BaCr2H4O [I4mm] / r2SCAN / max. AM spin splitting 0.64 eV / average altermagnetic (AM) splitting of opposite-spin bands 0.211 eV / E(lowest non-altermagnetic order) − E(lowest altermagnetic order) 0.9 meV per magnetic atom
lanthanum yttrium nitride (LaY₄N₅) [#166] / r2SCAN / computed minimum direct energy gap 0.78 eV
Ba₅Al₁₂ intermetallic [#71] / PBE / heat of formation -0.20 eV/atom
cesium rubidium sodium bromide (CsRb₂NaBr₄) [#25] / r2SCAN+rVV10 / net magnetic moment μ 0.00 μ_B/atom
cadmium chromium telluride (CdCr₂Te₄) [#227] / r2SCAN fit to orders, mean field / mean-field Curie temperature from energy mapping 350 K
Hf2Os5B2 [P4/mmm] / r2SCAN / maximum local moment m_max 0.65 Bohr magnetons / Js 0.01 T / absolute spin polarisation at the Fermi level 26 %
lithium hexafluorobismuthate [#148] / r2SCAN / volume per atom 13.2 Å³ per atom [measured: volume 13.55 Å³/atom (diffraction)]
SrAg₂Zn₂ intermetallic [#139] / r2SCAN / heat of formation -0.22 eV/atom
gallium orthoniobate [#12] / r2SCAN / computed band gap Eg 4.05 eV
cesium tin fluoride (Cs₄SnF₆) [#8] / HSE06 / computed minimum direct energy gap 4.77 eV
RbCuSc2Se4 [Cmcm] / HSE06 / computed minimum direct energy gap 1.70 eV
TlLuO2 [P-3m1] / HSE06+D3 / heat of formation -2.49 eV/atom
TaO(AsO₄) [#85] / r2SCAN / heat of formation -2.21 eV/atom
Ni₂MnGa intermetallic [#139] / PBE / volume per atom 12.2 Å³ per atom
ScCoAs [Pnma], no spin / r2SCAN / modulus of rigidity 83 GPa / elastic modulus 211 GPa
nickel diarsenide [#15] / r2SCAN / heat of formation -0.18 eV/atom